According to SevenNet-0 (machine-learned potential), Al₂NiRu in P4/mmm, No. 123 has a volume of 13 Å³ per atom.

At the MACE-MPA-0+D3(BJ) (machine-learned potential) level, C₂₂H₂₄S₂ in P1̄, No. 2 (at 2 GPa) shows a volume of 9 Å³ per atom. When C22H24S2 (P-1) at ambient pressure is measured, the volume is 9.79 Å³/atom (300 K, diffraction).

According to GGA-PBEsol, In₃NAsSb in Cm, No. 8 (Cm order with 33% unlike pairs) has a volume of 25 Å³ per atom.

At the GGA-PBEsol level, SnTiBa₂O₆ in Fm3̄m, No. 225 (-0.75% biaxial strain in the (001) plane) shows a volume of 13 Å³ per atom.

According to PET-MAD-S 1.6 (machine-learned potential), Mg4CuPdGe2 in P-6m2 (+2% uniaxial strain along [1-100]) has a volume of 18 Å³ per atom.

According to PET-OMat-S (machine-learned potential), RhCrTi₂ in P4/mmm, No. 123 has a volume of 14 Å³ per atom.

According to HSE06+D3, ordered GaTe₀.₅S₀.₅ in R3m, No. 160 has a volume of 26 Å³ per atom.

At the GGA-PBEsol level, Li2MgC2O6 in R-3 shows a volume of 9 Å³ per atom.

At the GGA-PBEsol level, MnFe2Si in Fm-3m (+3% biaxial strain in the (001) plane) shows a volume of 11 Å³ per atom. Experimentally, unstrained MnFe2Si (Fm-3m) has a volume of 10.92 Å³/atom (diffraction).

At the PET-OMat-S (machine-learned potential) level, La₂Ba₂O₅ in P2₁/c, No. 14 (-0.75% biaxial strain in the (001) plane) shows a volume of 19 Å³ per atom.

According to rev-vdW-DF2, WMo in Fd-3m has a volume of 16 Å³ per atom.

According to PBE0, TlAgSiSe₄ in I4̄, No. 82 has a volume of 27 Å³ per atom.